indium gallium sulfide (InGaS2) (R3m), cadmium replacing gallium, sublattice concentration 1/7 by PBE+D3 => calculated width of the largest electronic gap close to EF 0.853 eV, calculated E_gap (HOMO-LUMO) 0.000 eV
BiSbTe3, neutral bismuth antisite on the tellurium site (next to 3 Bi and 3 Sb) in a sheet, supercell size: 20 atoms by GGA-PBE (remark: doubtful: the moment doesn't fit the electron count, so bands are partly filled on this k-mesh) => calculated width of the largest electronic gap close to EF 0.460 eV, calculated E_gap (HOMO-LUMO) 0.000 eV
gallium aluminum phosphide (Ga2Al3P5) (Imm2) by HSE06@PBE => calculated width of the largest electronic gap close to EF 2.293 eV, calculated E_gap (HOMO-LUMO) 2.293 eV
Ba2OI2 (Ibam), neutral lithium interstitial, supercell size: 30 atoms by RPBE => calculated width of the largest electronic gap close to EF 2.860 eV, calculated E_gap (HOMO-LUMO) 0.000 eV
HfZrS2Se2 (P3m1), P substituting for Se (next to 3 Hf), 1 in 8 by HSEsol => calculated width of the largest electronic gap close to EF 0.629 eV, calculated E_gap (HOMO-LUMO) 0.000 eV
tungsten molybdenum selenide (W3MoSe8) (Pmm2), bromine replacing selenium (site 2 of 4), sublattice concentration 1/16 by optB88-vdW => calculated width of the largest electronic gap close to EF 0.635 eV, calculated E_gap (HOMO-LUMO) 0.000 eV
Ge2SiN4 (Pm), neutral nitrogen vacancy defect (site 2 of 8), supercell size: 42 atoms by GGA-PBEsol => calculated width of the largest electronic gap close to EF 1.094 eV, calculated E_gap (HOMO-LUMO) 0.415 eV
Sb3GaSe2Te4, neutral tellurium vacancy defect (site 1 of 4) in a sheet, supercell size: 20 atoms by GGA-PBE => calculated width of the largest electronic gap close to EF 0.448 eV, calculated E_gap (HOMO-LUMO) 0.448 eV
HfSnSi2O8 (I-4m2), aluminum replacing silicon (site 1 of 2), sublattice concentration 1/6 by GGA-PBEsol => calculated width of the largest electronic gap close to EF 2.802 eV, calculated E_gap (HOMO-LUMO) 0.000 eV
cesium platinum iodide (Fm-3m) by HSE => calculated width of the largest electronic gap close to EF 1.354 eV, calculated E_gap (HOMO-LUMO) 1.354 eV [measured: band gap 1.3 eV (powder, experimental gap)]
yttrium scandium aluminum nitride (YSc2Al2N5) (R3m), zirconium replacing scandium (site 2 of 2), sublattice concentration 1/8 by r²SCAN => calculated width of the largest electronic gap close to EF 0.400 eV, calculated E_gap (HOMO-LUMO) 0.000 eV
stishovite (SiO2) (P42/mnm), F substituting for O, under +1% of biaxial strain in the (001) plane, 1 in 16 by GGA-PBE => calculated width of the largest electronic gap close to EF 4.086 eV, calculated E_gap (HOMO-LUMO) 0.000 eV [measured: undoped SiO2 (P42/mnm): optical gap 8.75 eV (single crystal, 290 K, optical absorption threshold)]
GeSi5N8 (Pm), carbon replacing nitrogen (site 2 of 8), doped with 6.25% carbon by PBE0@PBE (remark: doubtful) => calculated width of the largest electronic gap close to EF 2.453 eV
platinum ditelluride, free-standing 2D crystal by r²SCAN => calculated width of the largest electronic gap close to EF 0.849 eV, calculated E_gap (HOMO-LUMO) 0.849 eV
yttrium scandium indium nitride (Y2Sc2InN5) (R-3m) by AM05 => calculated width of the largest electronic gap close to EF 0.518 eV, calculated E_gap (HOMO-LUMO) 0.518 eV
orthorhombic lithium magnesium nitride, neutral lithium vacancy defect, supercell size: 24 atoms by HSE => calculated width of the largest electronic gap close to EF 3.173 eV, calculated E_gap (HOMO-LUMO) 0.000 eV [measured: undoped LiMgN (alloy, Fm-3m): band gap 3.2 eV (photoacoustic spectroscopy)]